Computed values

SiBrI2 surface species on a Mo3Si(110) slab with silicon termination by r2SCAN+rVV10//rev-vdW-DF2 (remark: the same calculation in rev-vdW-DF2 missed its lab check) → formation energy w.r.t. HBr(g) + SiH4(g) + HI(g) + H2(g) -4.33 eV
an isolated pair of neutral As and Pd atoms, lowest electronic state found, head-on collision, by centre-of-mass energy by scalar-relativistic PBE0 (remark: not checked against measurements) → closest-approach distance at 1 eV 1.804 Å, closest-approach distance at 3 eV 1.715 Å, closest-approach distance at 10 eV 1.552 Å, closest-approach distance at 30 eV 1.351 Å, closest-approach distance at 100 eV 1.108 Å, closest-approach distance at 300 eV 0.879 Å
hydroxylated α-cristobalite SiO2(101) (4.9 OH/nm², single silanols), etch step (*NH)(*O)2SiF + HF(g) + NH3(g) → (*NH)(*O)SiF2 + *OH + NH3(g) (HF breaking the Si-O back bond, with NH3 as the proton's relay; NH in place of one of the site's O neighbours), cell area 1.63 nm² by rev-vdW-DF2//r2SCAN+rVV10 (remark: r2SCAN+rVV10 missed its lab check on barriers; a barrierless path may exist; a better way to the gas may need less; a lower adsorbed state, with the proton already passed, may exist; the saddle may be that of another motion) → maximum energy increase from any state to any later state along the reaction path, counting desorption 1.73 eV
gaseous TaHCl, name: chlorohydridotantalum by PBE0-D3(BJ)//ωB97X-D3(BJ) (remark: not checked against measurements; a ground state's spin is unsure) → VIE 7.80 eV, adiabatic ionization energy 7.48 eV, vertical electron affinity EA_v 1.09 eV, adiabatic electron affinity 1.17 eV, vertical detachment energy (VDE) of the anion 1.41 eV
[Pd(C2O4)(H2O)2] in aqueous solution, square planar, singlet, ligand bound by 2 carboxyl O; ligand, in any protonation state: oxalate by ωB97M-V/SMD//B3LYP-D4 with no outer waters → intrinsic atomic orbital (IAO) charge of the Pd atom 1.02 e, intrinsic atomic orbital charge on the oxalate ligand -1.38 e, mean IAO fragment charge per aquo ligand 0.18 e, most positive IAO partial charge among the hydrogen atoms 0.449 e
gaseous SbOCl2, name: dichlorooxoantimony by binary-encounter-Bethe (BEB) theory on Hartree-Fock orbitals with an ωB97M-V threshold (remark: not checked against measurements) → σ_max (total electron-impact ionization) 10.8 Å², electron energy at which the ionization cross section peaks 72 eV
an adlayer of CH3O on Al-terminated RuAl(100), 1.07 nm² cell by RPBE//rev-vdW-DF2 (remark: not checked against measurements; the surface itself rearranges; at best metastable in rev-vdW-DF2; a forced packing, past saturation; may be far too high, as forms that rebuild the surface were set aside) → adsorbate formation energy, averaged over all adsorbates at 14.0/nm², with respect to CH4(g), H2O(g) and H2(g) 1.95 eV, adsorbate formation energy, averaged over all adsorbates at 14.9/nm², with respect to CH4(g), H2O(g) and H2(g) 2.24 eV
amorphous hydrogenated silicon carbonitride (a-SiCN:H) containing 39 at.% hydrogen (Si36N22C28H54 model), reaction Si-C + H2O → Si-OH + H-C of one molecule with one Si-C bond, for cleavage of one typical 1.85 Å bond between the Si under attack (bound to 1 H, 1 N, 2 C) and the departing C (bound to 1 H, 3 Si, at 106°, 110° and 116° to that bond) by rev-vdW-DF2 on r2SCAN+rVV10 geometries (remark: the same calculation in r2SCAN+rVV10 missed its lab check on reaction energies; the glass is a bond-switching model) → E(product) − E(empty glass) − E(free molecule) 0.50 eV
amorphous In-Ga-Zn-O (In:Ga:Zn = 4:2:3), Ga atom (bonded to 5 O; 3.82 Å from the defect) at an O vacancy holding two H (charge +2; as one H on metal and a hydroxyl; the missing O was bonded to 3 In and 1 Zn; nearest metals In at 2.0 Å, Zn at 2.1 Å, In at 2.3 Å, In at 2.7 Å and Ga at 3.1 Å) by r²SCAN (remark: such values missed their lab check; a learned potential made the glass) → ⁷¹Ga quadrupole coupling constant (C_Q) 7.0 MHz, quadrupolar asymmetry parameter ηQ 0.45
Mo atom inserted into amorphous Si4O5N2, for q = +1, averaged over cells with only the lowest-energy site of each counted by r²SCAN (remark: this method missed its lab check; a learned potential made the glass) → first-neighbour distance of the Mo atom 1.98 Å
BaNi2P2 (space group I4/mmm), r2SCAN structure by HSE06 + Boltzmann transport with a constant mean free path (remark: the same calculation in r2SCAN missed its lab check; so anisotropic that a polycrystal's value can lie far from the mean) → Hall carrier concentration nH at 295 K (from the magnitude of the mean RH) 8.76 ×10²² cm⁻³, ratio of Hall mobility to mean free path (in nm) at 295 K 0.644 cm2/V·s
m-HfO2, Mo substituting for Hf (Mo_Hf), charge state 0, total spin 1, approximate point group C1 by DD-PBE0 on HSE06 geometries → total spin population on the Hf atoms 0.04 electrons, total spin population on the Mo atoms 1.63 electrons, total spin population on the O atoms 0.34 electrons
amorphous In-Ga-Zn-O (In:Ga:Zn = 2:2:1), O atom (bonded to 1 In and 2 Ga at 1.84 to 2.11 Å), defect-free quenched configuration #4 by r²SCAN (remark: such values missed their lab check; a learned potential made the glass) → NQCC C_Q for ¹⁷O 6.68 MHz, quadrupolar asymmetry parameter ηQ 0.42
gaseous TaI4 by PBE0-D3(BJ) → Ta–I distance, centre to ligand 2.612 Å, intrinsic atomic orbital charge of the central Ta atom 0.71 e, net Bader charge on the Ta center 1.71 e
Al-doped anatase TiO2 with 2 Al substituting for Ti and 1 oxygen vacancy per 8 formula units, lowest arrangement found, (001) film at 0% biaxial strain, space group P-1, the ideal anatase cell's axes a ≤ b by PBEsol on r2SCAN+rVV10 geometries (remark: not checked against measurements; the anatase cell is partly reconstructed) → average BEC of O along a -2.50 e, average Born effective charge of O along the b axis -2.43 e, average c-axis Born charge of oxygen -2.46 e
gas-phase reaction IrF6 + SiH4 → IrHF5 + SiH3F by CCSD(T)//PBE0-D3(BJ) (remark: not checked against measurements) → reaction enthalpy at 298 K -141.2 kJ mol⁻¹
gas-phase reaction PEt3 → PEt2 + Et by PBE0-D3(BJ) → DH_298 (bond dissociation enthalpy) 285.0 kJ mol⁻¹, entropy change of the reaction at 298 K and 1 bar 199 J/(mol K)
Na + La system (two neutral atoms in free space), lowest electronic state found, relative to the separated-atom limit by scalar-relativistic PBE0 (remark: not checked against measurements) → pair potential V(r) at r = 0.2 Å 10772.1 eV, pair potential V(r) at r = 0.25 Å 6637.0 eV, pair potential V(r) at r = 0.3 Å 4406.0 eV, pair potential V(r) at r = 0.35 Å 3039.9 eV, pair potential V(r) at r = 0.4 Å 2136.1 eV, pair potential V(r) at r = 0.45 Å 1540.2 eV
amorphous In-Ga-Zn-O (In:Ga:Zn = 2:1:2), O atom (neighbours In at 2.13 Å (which has 5 O), In at 2.20 Å (6 O), In at 2.22 Å (5 O), In at 2.52 Å (6 O); 2.34 Å from the defect) at an O vacancy (charge +2; the missing O was bonded to 3 In and 1 Zn; nearest metals In at 2.1 Å, Zn at 2.1 Å, In at 2.3 Å, In at 2.7 Å and In at 3.3 Å) by r2SCAN with a full core hole (remark: such values missed their lab check; a learned potential made the glass) → O K-edge XAS onset shift vs. the same atom in the defect-free structure -0.15 eV, O K-edge absorption centroid shift relative to the same atom without the defect 0.28 eV
CuAl2-type RhZr2 by r²SCAN (remark: the lattice has imaginary phonons at 295 K in one or more functionals) → cell length a 6.492 Å, c 5.657 Å [experiment: a = 6.496, c = 5.605 Å]
NTa2 (space group P-31m), O interstitial migration, highest-energy transition state of (001) in-plane migration, O neighboring 4 Ta by r²SCAN → partial charge on oxygen from Bader analysis -1.32 e, oxygen atomic volume V from Bader partitioning 9.6 Å^3
Cu2As (space group P4/nmm), r2SCAN structure by GGA-PBEsol → ballistic conductance per unit area across the (001) plane 0.634 ×10¹⁵ S/m², ballistic conductance per unit area across the (100) plane 0.779 ×10¹⁵ S/m², ballistic conductance per unit area across the (110) plane 0.778 ×10¹⁵ S/m², ballistic conductance per unit area across the (101) plane 0.730 ×10¹⁵ S/m², ballistic conductance per unit area across the (111) plane 0.754 ×10¹⁵ S/m²
Si(100)-(2×1) with one OH and one H on each dimer, all OH on the same side of the dimer row, etch step (*Si)2(*SiH)Si(OH) + HF(g) + HF(g) → (*Si)(*SiH)SiF(OH) + *SiH + HF(g) (HF breaking the Si-Si back bond, with a second HF as the proton's relay), 1.18 nm² supercell by ωB97M-V//r2SCAN+rVV10 with a CCSD(T) cluster correction (remark: not checked against measurements) → E_coads of both molecules before reaction (negative if bound) -1.27 eV, energy of the separated products relative to the separated reactants -0.90 eV, final-state energy before desorption, relative to the separated reactants -1.15 eV, product desorption energy 0.25 eV
Zr (space group P6_3/mmc), N at a vacancy trap site, vacancies in thermal equilibrium, N2 partial pressure of 1 bar, neglecting compound formation by r²SCAN (remark: not checked against measurements; a site further from the vacancy may bind it more; beyond the dilute limit, so only a formal value) → log₁₀ ceq (dissolved N atoms per host atom, T = 100 °C) 14.5, log₁₀ ceq (dissolved N atoms per host atom, T = 400 °C) 6.4, log₁₀ ceq (dissolved N atoms per host atom, T = 800 °C) 2.8